Computed values

When cubic niobium mononitride (Fm$\bar{3}$m, cubic) is calculated with GGA-PBE, the mass per unit volume is 8.280 g/cm³, the average nearest-neighbor distance is 2.205 Å, the unit cell dimension a is 4.410 Å and the average Nb-site bond length (6 nearest neighbors) is 2.205 Å. Measurements on it find a density of 8.4 g/cm³ (NaCl type) and a = 4.39 Å (δ, cubic).
When monoclinic Ta$_3$V$_3$B$_8$ (Cm, monoclinic) is calculated with r²SCAN, the calculated E$_g$ is 0.00 eV.
We ran LDA on monoclinic Nb$_2$TiVSe$_8$ (C2/m, monoclinic) and found that its density of states N(E) averaged over approximately E$_F$ ± 0.4 eV is 0.667 states/eV per atom, its electron spin polarization in an energy window around E$_F$ is 15.46 % and its max. atomic spin moment m$_s$ is 0.958 μ_B.
We ran MACE-MPA-0+D3(BJ) (machine-learned potential) on brookite titania (+1.6% biaxial strain parallel to (010)) and found that its E$_{strain}$ is 4.437 meV per atom and its mean in-plane stress (negative in compression) is 4.063 GPa.
When hexagonal MoWS$_4$ (P$\bar{6}$m2, hexagonal) (-0.5% biaxial strain parallel to (0001)) is calculated with HSE06, the calculated E$_g$ is 1.35 eV. In the lab, unstrained MoWS4 (alloy, P63/mmc) shows a band gap of 1.4 eV (photoluminescence at ambient conditions).
We ran GGA-PBEsol on hexagonal hafnium disilicide (P6/mmm, hexagonal) and found that its density of states N(E) averaged over approximately E$_F$ ± 0.2 eV is 0.531 states/eV per atom, its Fermi velocity averaged over the Fermi surface is 7.491 10⁵ m/s and its total energy with respect to the Cmcm structure is 416.3 meV per atom.
We ran LDA on ReTi₂NbS₈ (P3m1) (in the NbW₂ReS₈ lattice) and found that its density of states N(E) averaged over approximately E$_F$ ± 0.4 eV is 0.511 states/eV per atom.
We ran SevenNet-l3i5+D3(BJ) (machine-learned potential) on 6H-zinc(II) sulfide and found that its mean atomic volume is 19.5 Å³ per atom. As measured, ZnS (4-layer polytype, P63mc) has a volume of 19.81 Å³/atom (diffraction).
When tetragonal HfSnO$_4$ (P$\bar{4}$m2, tetragonal) is calculated with GGA-PBE (remark: doubtful: it includes the strain energy of another functional's geometry), the enthalpy of formation is -2.44 eV/atom.
We ran r2SCAN+D3(BJ)-ATM on orthorhombic NbRu$_2$IrO$_8$ (Imm2, orthorhombic) and found that its enthalpy of formation is -1.57 eV/atom.
We ran GGA-PBEsol on paraelectric lithium tantalate (ε_[0001] = +1%, uniaxial) and found that its mean atomic volume is 10.6 Å³ per atom. In experiments on unstrained LiTaO3 (R3c), the volume is 10.56 Å³/atom (diffraction).
When orthorhombic TaNbAsP (Imm2, orthorhombic) (sheared by +4.5% between the [001] and [010] axes) is calculated with GGA-PBEsol, the average nearest-neighbor distance is 2.532 Å, the min. Nb–1NN distance is 2.514 Å and the distance from Nb to its farthest first-shell neighbor is 2.597 Å.